Calculated properties

lutetium niobate [P-4m2, #115]; PBEsol; mean atomic volume 11.0 Å3/atom
In<sub>5</sub>Sn [C2/m, #12], -0.75% biaxial strain in the (010) plane; PBE; mean atomic volume 27.9 Å3/atom
MgCo<sub>5</sub>O<sub>6</sub> [Cm, #8]; MACE-MPA-0 (machine-learned potential); mean atomic volume 12.4 Å3/atom
MgZn<sub>2</sub>O<sub>3</sub> [P6<sub>3</sub>mc, #186], at 6 GPa; PBEsol; mean atomic volume 11.4 Å3/atom
TaNbC<sub>2</sub> [R-3m, #166], -1.5% uniaxial strain along [1-100]; PBEsol; mean atomic volume 10.9 Å3/atom
FeMoAs<sub>2</sub> [Pmn2<sub>1</sub>, #31], -1.5% biaxial strain in the (100) plane; PBE; mean atomic volume 15.2 Å3/atom
lithium thiogallate [P-3m1, #164], -3% biaxial strain in the (0001) plane; PET-OMAD-S+D3(BJ) (machine-learned potential); mean atomic volume 14.7 Å3/atom [lab value: unstrained LiGaS2 (Pna21): volume 19.90 Å³/atom (diffraction)]
Ta<sub>2</sub>Nb<sub>3</sub>CN<sub>4</sub> [Cm, #8]; PBEsol; mean atomic volume 10.7 Å3/atom
InGa<sub>2</sub>Al<sub>3</sub>As<sub>6</sub> [P31m, #157]; PBE; mean atomic volume 24.5 Å3/atom
TiO2-II [Pbcn]; PBEsol; mean atomic volume 10.1 Å3/atom [lab value: TiO2 (P42/mnm): volume 10.41 Å³/atom (diffraction)]
Ti2Se2STe [P3m1], at 2 GPa; LDA; mean atomic volume 20.1 Å3/atom
In<sub>4</sub>NAs<sub>3</sub> [Cmmm, #65]; SevenNet-l3i5 (machine-learned potential); mean atomic volume 20.9 Å3/atom
NiW<sub>3</sub> [Fm-3m, #225]; PBE; mean atomic volume 15.1 Å3/atom
ScBN<sub>2</sub> [Pmma, #51]; rVV10; mean atomic volume 10.4 Å3/atom
ordered MgS0.25Se0.25Te0.5 [No. 6], at p = 1.5 GPa; SevenNet-0 (machine-learned potential); mean atomic volume 28.2 Å3/atom
tetragonal zirconia, +3.6% biaxial strain in the (001) plane; SevenNet-l3i5 (machine-learned potential); mean atomic volume 12.5 Å3/atom [lab value: unstrained ZrO2 (P42/nmc): volume 11.16 Å³/atom (diffraction)]
Sc<sub>4</sub>AlN<sub>5</sub> [Immm, #71], +4.5% biaxial strain in the (001) plane; r2SCAN; mean atomic volume 11.6 Å3/atom
W<sub>4</sub>S<sub>5</sub>Se<sub>3</sub> [Cm, #8]; PBE+D3(BJ); mean atomic volume 18.3 Å3/atom
C<sub>5</sub>SiN<sub>8</sub> [I-4, #82]; PBEsol; mean atomic volume 6.4 Å3/atom
sodium thiophosphate [P-42<sub>1</sub>c, #114], at 3 GPa; LDA; mean atomic volume 18.2 Å3/atom
TiTaSiGe [Pmmm]; rev-vdW-DF2; mean atomic volume 15.9 Å3/atom
Cu<sub>2</sub>Al<sub>3</sub> [P-3m1, #164]; PBE; mean atomic volume 15.0 Å3/atom
Pb<sub>2</sub>STe [Pmm2, #25], -1.5% biaxial strain in the (100) plane; PBEsol; mean atomic volume 30.0 Å3/atom
LiCl [P63mc], at 3 GPa; r2SCAN; mean atomic volume 18.8 Å3/atom [lab value: LiCl (Fm-3m) at ambient pressure: volume 17.00 Å³/atom (diffraction)]